First-principles data

1. Sr2CaWO6 in P21/c: r2SCANh cell volume per atom 13.8 Å3/atom [experimental value: volume = 13.84 Å³/atom (293 K, diffraction)]
2. marshite (CuI): GGA-PBE cell volume per atom 28.0 Å3/atom [experimental value: volume = 29.08 Å³/atom (diffraction)]
3. Cu1 Dy1 Ge1 in P63mc, #186: GGA-PBE cell volume per atom 19.1 Å3/atom
4. Cu2 S4 Sn1 Tl2 in Ibam, #72: optB88-vdW cell volume per atom 23.3 Å3/atom [experimental value: volume = 22.58 Å³/atom (175 K, diffraction)]
5. Ga1 Li1 Se2 in Pna21, #33: LDA cell volume per atom 22.1 Å3/atom [experimental value: volume = 22.98 Å³/atom (diffraction)]
6. Mn1 Sn2 in I4/mcm, #140: revPBE cell volume per atom 20.8 Å3/atom [experimental value: volume = 20.13 Å³/atom (diffraction)]
7. B1 LiF: HSE06+D3 cell volume per atom 7.6 Å3/atom [experimental value: volume = 8.17 Å³/atom (diffraction)]
8. B2 CoAl in Pm-3m, #221: r2SCAN, at 300 K with vibrations cell volume per atom 11.5 Å3/atom
9. Ag2GeS3 in Cmc21: GGA-PBEsol cell volume per atom 21.6 Å3/atom [experimental value: volume = 22.06 Å³/atom (diffraction)]
10. NdAlO3 perovskite in R-3c, #167: r2SCAN0 cell volume per atom 10.4 Å3/atom [experimental value: volume = 10.69 Å³/atom (diffraction)]
11. triclinic TlSbS2: revPBE cell volume per atom 40.7 Å3/atom [experimental value: volume = 26.66 Å³/atom (diffraction)]
12. Au3 Tm1 in Pmmn, #59: GGA-PBE cell volume per atom 19.7 Å3/atom [experimental value: volume = 18.83 Å³/atom (diffraction)]